Calculated properties

1. Tl2Ba2CaCu2O8 (I4/mmm): r2SCAN heat of formation -1.71 eV per atom
2. Li2TiGeO5 (P4/nmm): r2SCANh high-frequency relative permittivity 3.35
3. TiB (Pnma): vdW-DF-cx heat of formation -0.89 eV per atom [experimental value: formation enthalpy -38.3 kcal/mol (298 K, high-temperature equilibrium)]
4. CdI2-type magnesium iodide: PBEsol calculated E_g 3.52 eV
5. rock-salt KCl (Fm-3m): r2SCAN+rVV10 calculated min. direct gap 5.82 eV [experimental value: band gap 8.7 eV (single crystal, direct)]
6. Be3Mn4Si3O12S (P-43n): BEEF-vdW cell volume per atom 12.7 Å³/atom [experimental value: volume 12.14 Å³/atom (diffraction)]
7. B19 PtTi: optB88-vdW site-resolved spin magnetic moment of Ti 0.00 Bohr magnetons
8. CaTe2O5 (P21/c): revPBE+D3 high-frequency relative permittivity 3.95
9. B1 potassium fluoride: PBEsol, Reuss's bound at 300 K, on the crystal relaxed again in that bulk modulus B_0 28 GPa [experimental value: bulk modulus 34.2 GPa (4.2 K)]
10. TiOCl (Pmmn): r2SCAN+U+rVV10 heat of formation -2.66 eV per atom [experimental value: formation enthalpy -180 kcal/mol (298 K)]
11. rubidium lead chloride (RbPb₂Cl₅) (P2₁/c, #14): HSEsol calculated min. direct gap 4.65 eV [experimental value: band gap 4.83 eV (monoclinic)]
12. Ba2SmInSe5 (Cmc21): PBEsol a-axis length 4.276 Å, b-axis length 18.716 Å, cell parameter along the c axis 13.181 Å [experimental value: a = 4.287, b = 18.805, c = 13.25 Å (153 K, diffraction, on the paper's own axes)]
13. wurtzite cadmium selenide (P6₃mc, #186): r2SCAN+rVV10 (remark: the highest of several in any direction) long-wavelength LO phonon frequency ω_LO 207 cm^-1 [experimental value: zone-centre LO phonon 211 cm⁻¹]
14. langasite-type CTGS: HSE06+D3 calculated min. direct gap 6.08 eV
15. c-boron phosphide, on the r2SCAN structure: G0W0@r2SCAN calculated E_g 2.15 eV [experimental value: band gap 2.0 eV (298 K)]
16. Na2WO4 (Fd-3m): rev-vdW-DF2 a-axis length 9.141 Å [experimental value: a = 9.108 Å (spinel)]
17. Ag2In2GeSe6 (Cc), on the r2SCAN+rVV10 structure: G0W0@r2SCAN, plus r2SCAN's shift by spin-orbit coupling calculated min. direct gap 1.49 eV [experimental value: optical gap 1.59 eV (single crystal, 200 K)]
18. pyrite-type nickel disulfide: r2SCAN a-axis length 5.701 Å [experimental value: a = 5.668 Å (vaesite)]
19. Pd3Si (Pnma): BLYP heat of formation -0.48 eV per atom [experimental value: formation enthalpy -253 kJ/mol (298 K)]
20. rocksalt titanium nitride (Fm-3m, #225): r2SCAN+D3 orientation-averaged shear modulus G 209 GPa, polycrystalline elastic modulus E 511 GPa, Poisson's ratio of a randomly oriented polycrystal 0.222, elastic stiffness constant C11 651 GPa, elastic stiffness constant C12 134 GPa, elastic stiffness constant C13 134 GPa [experimental value: shear modulus 173 GPa (Brillouin scattering), Young's modulus 450 GPa (298 K), Poisson's ratio 0.19 (polycrystal, 298 K), C11 625 GPa (cubic), C12 165 GPa (cubic)]
21. antifluorite Na2Se (Fm-3m), on the r2SCAN+rVV10 structure: DD-RSH-CAM with spin-orbit coupling calculated E_g 4.17 eV
22. α-zinc phosphide: MS2 heat of formation -0.11 eV per atom [experimental value: formation enthalpy -159 kJ/mol (tetragonal, 298 K)]
23. holmium manganite (P6₃cm, #185): rev-vdW-DF2 bulk modulus B_0 164 GPa
24. hexavanadium tridecaoxide (C2/m, #12): PBE+D3 cell volume per atom 11.4 Å³/atom [experimental value: volume 11.49 Å³/atom (diffraction)]